Calculated properties

SG4 run on KAgSe (P4/nmm) finished: formation energy from the elements = -0.6 eV/atom
HSE06+D3(BJ) run on zincblende beryllium sulfide (F-43m) (remark: doubtful: it includes the strain energy of another functional's geometry) finished: formation energy from the elements = -1.3 eV/atom; vs observed: formation enthalpy = -233 kJ/mol (298 K, thermochemical tables)
r2SCAN+SOC run on V3ReW2P6 (P-31m) finished: formation energy from the elements = -0.6 eV/atom
DFT-r2SCAN run on Sr4Te3S (Pm-3m) finished: formation energy from the elements = -2.1 eV/atom
DFT-PBEsol run on BaAgCl6 (R-3m) finished: formation energy from the elements = -1.1 eV/atom
PET-MAD-S 1.6 (machine-learned potential) run on Nb5W (C2/m) finished: formation energy from the elements = 0.0 eV/atom
DFT-PBEsol run on HgGa4P4Se (R3m) finished: formation energy from the elements = -0.3 eV/atom
DFT-PBEsol run on BeCuP (P63mc) finished: formation energy from the elements = -0.1 eV/atom
AM05 run on In3PSb2 (Pmm2) (remark: doubtful: it includes the strain energy of another functional's geometry) finished: formation energy from the elements = -0.1 eV/atom
DFT-r2SCAN run on MoGeSi (Fdd2) finished: formation energy from the elements = -0.2 eV/atom
DFT (LDA) run on ZrGe2O6 (P-31m) (remark: doubtful: it includes the strain energy of another functional's geometry) finished: formation energy from the elements = -2.6 eV/atom
r2SCAN+D3(BJ) run on PdAgC4N4 (Cmcm) finished: formation energy from the elements = 0.5 eV/atom